Calculated properties

Ta2GaC (space group R-3m) by HSE06 => electronic density of states near the Fermi level (within about 0.2 eV) 0.368 states/eV per atom, average band velocity magnitude at E$_{F}$ 6.038 10⁵ m/s
ScNbFe$_{4}$ (space group F-43m) by PBEsol => net magnetic moment μ 0.92 μ_B/atom; vs measured: Sc0.5Nb0.5Fe2 (alloy, P63/mmc): saturation moment per atom 0.1433 μB (4 K, magnetometry)
GaNbO$_{4}$ (space group F-43m) by HSE06 => computed direct band gap 6.576 eV
Ga$_{3}$PN$_{2}$ (space group Cmc2$_{1}$) by PBEsol => softest optical mode frequency at q = 0 (negative if unstable) 108.5 cm⁻¹
AlB4N5 (space group I-4m2) by LDA (remark: doubtful: it includes the strain energy of another functional's geometry) => enthalpy of formation -1.48 eV/atom
SrCrF$_{6}$ (space group R-3m) by PBEsol => volume 12.4 A^3/atom; vs measured: volume 12.52 Å³/atom (diffraction)
Al3B2P3As2 (space group R3m), +1.5% biaxial strain in the (0001) plane, other dimensions held by r²SCAN => strain energy per atom 5.524 meV per atom, mean in-plane stress σ$_{∥}$ (positive = tensile) 3.204 GPa
InGa$_{2}$BP$_{4}$ (space group R3m) by HSE06 => computed direct band gap 0.814 eV
WSe4 (space group P4/mcc) by SG4 => volume 21.6 A^3/atom
YMn2Ga2C (space group P4/mmm), -3% uniaxial deformation along [100] by r²SCAN => electronic density of states near the Fermi level (within about 0.2 eV) 0.366 states/eV per atom, spin polarization around the Fermi energy 35.16 %, maximum spin magnetic moment on a single atom 2.851 Bohr magnetons, strain energy per atom 9.126 meV per atom, applied uniaxial stress (σ > 0 for tension) -6.578 GPa
MnIr$_{2}$ (space group Cmmm), +1.2% uniaxial deformation along [010] by PBEsol+DMFT => computed VBM–CBM gap 0.00 eV
ZnCdAt$_{4}$ (space group P222$_{1}$), 2/2 SL by r²SCAN => direction-averaged hole mass m$_{h}$ (harmonic mean) 0.551 mₑ
Li$_{2}$PbGeS$_{4}$ (space group I-42m), +2.4% uniaxial deformation along [001] by r²SCAN => strain energy per atom 1.017 meV per atom, applied uniaxial stress (σ > 0 for tension) 0.623 GPa
Y$_{2}$SiMoO$_{8}$ (space group I-4), lattice fixed to that of Y$_{2}$GeMoO$_{8}$ by HSE06 => softest optical mode frequency at q = 0 (negative if unstable) 92.18 cm⁻¹
Mg$_{4}$ZnS$_{3}$Se$_{2}$ (space group R3m), (0001) biaxial strain, ε = +0.5% by optPBE-vdW => strain energy per atom 0.339 meV per atom, mean in-plane stress σ$_{∥}$ (positive = tensile) 0.515 GPa
CaB$_{2}$O$_{4}$ (space group Cccm) by r²SCAN+D3(BJ) => softest optical mode frequency at q = 0 (negative if unstable) 111.5 cm⁻¹, mean clamped-ion dielectric constant 2.842, isotropically averaged refractive index n(λ → ∞) 1.686